DFT results

* cubic iron mononitride (space group F$\bar{4}$3m, no. 216): r2SCAN+rVV10 compression modulus 171 GPa; vs experiment: FeN (P63/mmc): bulk modulus 198 GPa (synchrotron powder XRD in a diamond anvil cell)
* ZrTaSe4 (space group P2/m): r2SCAN+rVV10 compression modulus 40 GPa